Calculated properties

Within optB88-vdW, IrAlO4 (space group I41md) (+2% uniaxial strain along [110], other dimensions held) is found to have a theoretical energy gap of 0.00 eV.

Within GAM, Nb4TiC3 (space group P63/mmc) is found to have a volume per atom of 13.1 Å^3/atom.

Ni3CuAl2 (space group P3m1) ((11-20)-plane biaxial strain: -1.2%) was studied in HISS, where its electronic density of states near the Fermi level (within about 0.2 eV) equals 0.343 states/eV per atom, its E_strained − E_unstrained equals 2.832 meV/atom and its average in-plane stress (σ_xx + σ_yy)/2 (tensile > 0) equals -3.207 GPa.

Sn7S2Se2Te3 (space group R-3m) ((0001)-plane biaxial strain: +1.2%) was studied in r2SCAN, where its relative change in the (0001) interplanar spacing equals -1.249 %.

Within LDA, ScZr8 (space group P6/mmm) (remark: doubtful: it includes the strain energy of another functional's geometry) is found to have an E_f of -0.01 eV per atom.

Within PET-OMat-S (machine-learned potential), Pd3InSn2 (space group P-6m2) (at 3 GPa) is found to have a volume per atom of 20.4 Å^3/atom.

Within AM05, B2 TiAu (space group Pm-3m) (at 7.5 GPa) is found to have a volume per atom of 15.9 Å^3/atom. Experiment gives TiAu (Pm-3m) at ambient pressure a volume of 17.23 Å³/atom (diffraction).

CaCd2S3 (space group C2/m) was studied in HSE06, where its theoretical energy gap equals 2.62 eV.

ordered Cs0.5Rb0.5Ag3Te2 (space group C2/m) (ε_[001] = -1.6%, uniaxial) was studied in r2SCAN, where its theoretical minimum direct energy gap equals 2.230 eV.

dry ice (CO2) (pressure: 1.5 GPa) was studied in HSE06+D3, where its volume per atom equals 13.4 Å^3/atom. Experimentally, CO2 (Pa-3) at ambient pressure has a volume of 14.82 Å³/atom (150 K, diffraction).

Within mBEEF, CAl4I6O (space group R3m) is found to have an electron effective mass m* of 0.78 mₑ.

C20H14N2O8 (space group P-1) was studied in r2SCAN+D3(BJ) (remark: without LO-TO splitting), where its highest optical phonon frequency at Γ equals 3219 cm⁻¹.

LaYO3 (space group R-3) was studied in HSE06, where its theoretical energy gap equals 5.52 eV.

ordered CsSrP0.5As0.5 (space group P4mm) was studied in HSE06, where its theoretical minimum direct energy gap equals 1.921 eV, its shear modulus (VRH average) equals 8.78 GPa, its polycrystalline Young's modulus (Hill) equals 22.90 GPa, its C11 equals 39.28 GPa, its C12 equals 5.79 GPa and its C13 equals 13.15 GPa.

ZrNbSn2Se8 (space group Pm) was studied in r2SCAN+D3(BJ), where its E_f equals -0.79 eV per atom.

Within SCAN, Ta3Co4Al (space group P4/mmm) is found to have a theoretical energy gap of 0.00 eV.

NbRh6Ga (space group P4/mmm) was studied in PET-OMat-S (machine-learned potential), where its lowest zone-centre optic mode frequency (negative when imaginary) equals 107.4 cm⁻¹.

cotunnite (PbCl2) (space group Pnma) (under +0.75% shear between [010] and [100]) was studied in r2SCAN (remark: without LO-TO splitting), where its highest optical phonon frequency at Γ equals 223 cm⁻¹.

ordered Ag2HgSnSe0.5S1.5Te2 (space group Cm) (pressure: 2 GPa) was studied in PBEsol (remark: doubtful: the gap is so narrow that the bands may be crossed or inverted), where its theoretical minimum direct energy gap equals 0.037 eV.

Within SevenNet-0 (machine-learned potential), W2GaC (space group R-3m) (remark: doubtful: it relaxed to a cell whose proportions differ from the given one's by over 8%) is found to have an E_f of -0.07 eV per atom.

Within PBEsol, HfFe4Zn2Ge (space group P4/mmm) (remark: doubtful: it relaxed to a cell whose proportions differ from the given one's by over 8%) is found to have a speed of sound (shear waves, polycrystal) of 2.840 km/s and an elastic-constant Debye temperature T_D of 408.5 K.

YScAu2Ge2 (space group P3m1) was studied in HSE06 (remark: doubtful: it includes the strain energy of another functional's geometry), where its E_f equals -0.86 eV per atom.

Within HSE06, SrAg6Si2 (space group P4/mmm) (remark: doubtful) is found to have a shear modulus (VRH average) of 35.23 GPa, a C33 of 117.6 GPa, a Poisson's ratio ν_H in the Hill approximation of 0.306, a speed of sound (longitudinal, polycrystalline) of 4.076 km/s, a speed of sound (shear waves, polycrystal) of 2.156 km/s and an elastic-constant Debye temperature T_D of 267.7 K.

BaZrO3 (space group I4/mcm) (under +2.25% shear between [110] and [001]) was studied in DD-PBE0, where its theoretical minimum direct energy gap equals 4.970 eV. Measurements on unstrained BaZrO3 (cubic perovskite, Pm-3m) find a smallest direct gap of 4.86 eV (UV-visible transmittance).

Ca6Si2NF (space group Fm-3m) was studied in PET-MAD-S 1.6 (machine-learned potential), where its speed of sound (longitudinal, polycrystalline) equals 6.644 km/s, its speed of sound (shear waves, polycrystal) equals 4.256 km/s and its elastic-constant Debye temperature T_D equals 499.9 K.

Within SOGGA, HfPt3Si4 (space group Pm) (constrained to the HfNi3Si4 lattice) is found to have a theoretical energy gap of 0.00 eV.

CaZnV2O7 (space group C2) was studied in PBEsol, where its E_f equals -2.43 eV per atom.

ordered Sr0.25Ca1.75Ni (space group P1) (+4.5% (100) biaxial strain, out-of-plane dimension fixed) was studied in r2SCAN+rVV10, where its electronic density of states near the Fermi level (within about 0.4 eV) equals 0.826 states/eV per atom.

Within SevenNet-l3i5 (machine-learned potential), Y2ScAlO6 (space group R-3) (-1.6% uniaxial strain along [0001]) is found to have a volume per atom of 11.5 Å^3/atom.

Ba4Mg3Al (space group P4/mmm) was studied in HSE06, where its E_f equals -0.06 eV per atom.

MoAu5 (space group Cmmm) was studied in PBEsol (remark: not the ground state), where its electronic density of states near the Fermi level (within about 0.2 eV) equals 0.813 states/eV per atom, its spin polarization near E_F equals -14.34 % and its maximum site-projected spin moment equals 1.358 μB.

TiPd (space group P4/nmm) (constrained to the TiAu lattice) was studied in PBEsol, where its electronic density of states near the Fermi level (within about 0.2 eV) equals 1.132 states/eV per atom and its average band velocity magnitude at E_F equals 2.605 10⁵ m/s.